DFT results

| compound | space group | system | functional | remark | highest Γ-point phonon frequency [cm-1] | experiment |
|---|---|---|---|---|---|---|
| As2GaIn4N3 | R3m, no. 160 | - | PET-MAD-S 1.6 (machine-learned potential) | without LO-TO splitting | 619 | - |
| B2 AlIr | Pm-3m, no. 221 | keeping the AlCu lattice | DFT-PBE | without LO-TO splitting | 297 | - |
| N3Sc2Y | Immm, no. 71 | - | rev-vdW-DF2 | without LO-TO splitting | 554 | - |
| BiSSbTe2 | - | nanosheet, isotropic in-plane strain of +4.5% | DFT-r2SCAN | without LO-TO splitting | 213 | - |
| Cd2MgS2Se | P3m1, no. 156 | (11-20) biaxial strain, ε = -2.4% | DFT-PBEsol | without LO-TO splitting | 355 | - |
| RuCoAl2 | P4/mmm | - | MACE-MPA-0 (machine-learned potential) | without LO-TO splitting | 366 | - |
| PtNi3Ge4 | Pm | - | PET-OMat-S (machine-learned potential) | without LO-TO splitting | 266 | - |
| Ag2O2Pd | Immm, no. 71 | external pressure of 4 GPa | DFT-r2SCAN | without LO-TO splitting | 483 | - |
| NaCl-type praseodymium monoarsenide | - | - | DFT-PBEsol | without LO-TO splitting | 163 | - |
| zinc tin nitride | R-3m, no. 166 | keeping the ZnGeN2 lattice | PET-OMat-S (machine-learned potential) | without LO-TO splitting | 649 | - |
| ordered PbS0.25Se0.75 | P4/mmm, no. 123 | -4.5% [001] uniaxial strain | PET-OMat-S (machine-learned potential) | without LO-TO splitting | 218 | - |
| P4Rh | Immm, no. 71 | - | DFT (LDA) | without LO-TO splitting | 297 | - |
| beta-tin elemental silicon | - | +4.5% [110] uniaxial strain | PBE+D3 | without LO-TO splitting | 306 | unstrained Si (diamond cubic, Fd-3m): highest zone-centre phonon 520 cm⁻¹ (single crystal, micro-Raman) |
| ClPZr | P3m1, no. 156 | - | PET-OMat-S+D3(BJ) (machine-learned potential) | without LO-TO splitting | 353 | - |
| GeSe | - | sheet | DFT-PBE | without LO-TO splitting | 230 | - |
| Au2Ag3Cu3 | P4mm | - | PET-MAD-S 1.6 (machine-learned potential) | without LO-TO splitting | 195 | - |
| MgNb2O6 | P21212 | - | SevenNet-0+D3(BJ) (machine-learned potential) | without LO-TO splitting | 838 | MgNb2O6 (Pbcn): highest zone-centre phonon 906.8 cm⁻¹ (powder, doped, Raman) |
| CeFeP2Ru | I-4m2, no. 119 | - | PET-OMat-S (machine-learned potential) | without LO-TO splitting | 383 | - |
| Ge4Si3Ta | P-43m, no. 215 | - | GFN1-xTB (tight binding) | without LO-TO splitting | 332 | - |
| ordered Si0.5Ge0.5 | Amm2, no. 38 | (100) biaxial strain, ε = +2.4% | Tersoff (force field) | without LO-TO splitting | 466 | Si0.5Ge0.5 (diamond-type random alloy, Fd-3m): highest zone-centre phonon 490 cm⁻¹ (film, 300 K, Raman scattering) |
| titanium(IV) oxide | Fm-3m, no. 225 | keeping the ZrO2 lattice | DFT-PBE | without LO-TO splitting | 427 | unstrained TiO2 (rutile, P42/mnm): highest zone-centre phonon 826 cm⁻¹ (Raman) |
| OSW | P-6m2, no. 187 | - | rev-vdW-DF2 | without LO-TO splitting | 676 | - |
| AlIr2Mg | Fm-3m, no. 225 | - | DFT-PBEsol | without LO-TO splitting | 368 | - |
| Al3HgLa | I4mm, no. 107 | - | DFT-PBE | without LO-TO splitting | 330 | - |
| orthorhombic tridymite (silicon(IV) oxide) | C2221, no. 20 | (001) biaxial strain, ε = +2.4% | DFT-PBE | without LO-TO splitting | 1220 | unstrained SiO2 (rutile (stishovite), P42/mnm): highest zone-centre phonon 967 cm⁻¹ (Raman scattering) |
| B2Fe5Ge | I4/mcm, no. 140 | - | PET-OMat-S (machine-learned potential) | without LO-TO splitting | 590 | - |
| GeHf2O8Si | Cmm2, no. 35 | - | PET-OMat-S (machine-learned potential) | without LO-TO splitting | 816 | - |
| Pb4SeS3 | Pm-3m | - | WC | without LO-TO splitting | 113 | - |
| C5PbSi4 | R3m, no. 160 | - | PET-OMat-S (machine-learned potential) | without LO-TO splitting | 909 | - |
| AuSi3Sr | I4mm, no. 107 | - | PET-MAD-S 1.6 (machine-learned potential) | without LO-TO splitting | 359 | - |
| WAg | Pm-3m | at 4 GPa | DFT-PBE | without LO-TO splitting | 159 | - |
| Cd4Hg2Se3Te3 | P3m1, no. 156 | - | r2SCAN+D3(BJ) | without LO-TO splitting | 194 | - |